compound; symmetry; case; measured; functional; remark; result
Al3 Cu1 Ni1 Pt3; I4mm; -; -; PET-OMat-S (machine-learned potential); -; volume per atom 14.3 Å^3/atom
UPtAl; P-62m; (10-10) surface, 5.9 Å film; -; DFT-LDA; -; magnetization M 0.81 μB per atom
Cr2 Ga1 Se8 V2; Imm2; -; -; HSEsol; -; magnetization M 0.69 μB per atom
As1 Hf1 P1 Zr1; P6_3mc; -; -; r2SCAN meta-GGA; -; "unit-cell parameter a 3.736 Å; lattice parameter c 12.63 Å"
Ge3 O12 Si1 Zn4; R3; -; -; MACE-MPA-0 (machine-learned potential); -; ΔEf -1.76 eV per atom
Si1 Zr2; P-62m; -; Si1 Zr2 (I4/mcm): volume 19.39 Å³/atom (diffraction); DFT (PBEsol); -; volume per atom 19.3 Å^3/atom
RuAgF6; R-3; neutral Ag interstitial, 32-atom cell; -; DFT (PBEsol); -; "total magnetization of the cell 11 μB; maximum local spin moment 1.866 μB"
Hg3 Mg1 Se1 Te3; R3m; -; -; PET-OMAD-S (machine-learned potential); -; ΔEf -0.31 eV per atom
Rh2Ni3; -; (0001) film, about 10 Å thick ({111} on the underlying cubic axes), with Pt for the outermost Ni; -; PBEsol+SOC; -; density of electronic states g(E) within roughly 0.2 eV on either side of the Fermi level 1.460 states/eV per atom
Ga8Te3Se4S; P1; As substituting for Te (site 1 of 3), 1 in 6; -; PBE0; doubtful; "total magnetization of the cell 0.500 μB; maximum local spin moment 0.121 μB"
Zr3CoAl3Sn2; P-62m; (10-10) surface, 12.1 Å film; -; HSE06 hybrid DFT; -; magnetization M 0.11 μB per atom
As1 Ba2 La2 Sb1; Cmcm; -; -; WC; -; volume per atom 34.9 Å^3/atom
Au2 Ba5 Ga1; I4/mcm; neutral Ga vacancy, 32-atom supercell, referenced to the pure elements; -; SevenNet-l3i5 (machine-learned potential); -; ΔEf 0.98 eV
beta-Y2Si2O7; -; substitutional Cd on the Si site, 1-in-6 replacement; -; r2SCAN+rVV10; -; "calculated largest eigenvalue gap in the neighborhood of the Fermi level 3.356 eV; calculated energy of the lowest unoccupied state relative to the highest occupied state 0.757 eV"
beta-ZnMoO4; -; -; a = 4.698, b = 5.738, c = 4.896 Å (single crystal, 293 K, single-crystal X-ray diffraction, on the paper's own axes); HSE06 hybrid DFT; -; "unit-cell parameter a 4.700 Å; unit-cell parameter b 5.781 Å; lattice parameter c 4.855 Å"
F6 Na1 Os1; C2; -; -; DFT (PBEsol); -; maximum local spin moment 2.078 μB